HSEsol gives HgMgSeTe in R3m, #160 a theoretical widest band gap in the vicinity of the Fermi level of 0.972 eV and a theoretical HOMO-LUMO gap of 0.972 eV.
DFT (LDA) gives a Ru dopant on a Ta site (RuTa) in TaNbO5 (tantalum niobium oxide) in Pm, #6 (under +2.4% of biaxial strain in the (001) plane (on the ordered crystal's own axes), 1 in 4) (remark: doubtful) a theoretical widest band gap in the vicinity of the Fermi level of 0.592 eV.
DFT-r2SCAN gives InAl5P6 (indium aluminum phosphide) in P3m1, #156 a theoretical widest band gap in the vicinity of the Fermi level of 1.694 eV and a theoretical HOMO-LUMO gap of 1.694 eV.
As measured, undoped Si3N4 (P31c) has an optical gap of 5.6 eV (powder, diffuse reflectance edge). B3LYP predicts that an O dopant on a N site (ON) (site 2 of 4) in α-trisilicon tetranitride in P31c, #159 (1 in 16) (remark: doubtful: the run may have ended in a false, metastable or unconverged electronic or spin state) has a theoretical widest band gap in the vicinity of the Fermi level of 5.325 eV, a theoretical HOMO-LUMO gap of 0.000 eV, a M_tot per cell of 0.000 Bohr magnetons and a largest local magnetic moment (spin contribution) of 0.000 Bohr magnetons.
Measurements on Al0.75Ga0.25N (alloy, wurtzite, P63mc) find a band gap of 5.25 eV (film, 300 K, deep-UV photoluminescence). HSE06@PBE gives a C dopant on a N site (CN) (site 1 of 4) in GaAl3N4 (gallium aluminum nitride) in Pm, #6 (1 in 16) a theoretical widest band gap in the vicinity of the Fermi level of 2.981 eV, a theoretical HOMO-LUMO gap of 1.218 eV, a M_tot per cell of 1 Bohr magnetons and a largest local magnetic moment (spin contribution) of 0.179 Bohr magnetons.
DFT-r2SCAN gives a Zr dopant on a Ti site (Zr_Ti) (site 2 of 2) in Ti2NbVO8 (titanium niobium vanadium oxide) in P1, #1 (1 in 6) a theoretical widest band gap in the vicinity of the Fermi level of 2.450 eV and a theoretical HOMO-LUMO gap of 0.123 eV.
Experiment gives undoped BeSe (F-43m) a band gap of 4.2 eV. DFT-PBEsol predicts that a neutral Be-on-Se antisite in zinc-blende BeSe in F-43m (54-atom cell) has a theoretical widest band gap in the vicinity of the Fermi level of 1.014 eV and a theoretical HOMO-LUMO gap of 0.000 eV.
DFT-HSE06 predicts that a Sb dopant on a P site (SbP) (site 4 of 4) in Al3P2As in P3m1, #156 (1 in 16) has a theoretical widest band gap in the vicinity of the Fermi level of 2.108 eV and a theoretical HOMO-LUMO gap of 2.108 eV.
PBE0 predicts that Bi2Sb2STe5 in Cm, #8 has a theoretical widest band gap in the vicinity of the Fermi level of 1.285 eV and a theoretical HOMO-LUMO gap of 1.285 eV.
HSEsol gives Y2CsCAs in P4mm, #99 a theoretical widest band gap in the vicinity of the Fermi level of 1.184 eV and a theoretical HOMO-LUMO gap of 1.184 eV.
HSE06@PBE predicts that a neutral W-on-Mo antisite defect (WMo) in WMoO6 (tungsten molybdenum oxide) in P4mm, #99 (32-atom cell) has a theoretical widest band gap in the vicinity of the Fermi level of 1.895 eV and a theoretical HOMO-LUMO gap of 1.895 eV.
PBE+D3(BJ) gives a sheet of Bi2Sb4Te9 a theoretical widest band gap in the vicinity of the Fermi level of 0.745 eV and a theoretical HOMO-LUMO gap of 0.745 eV.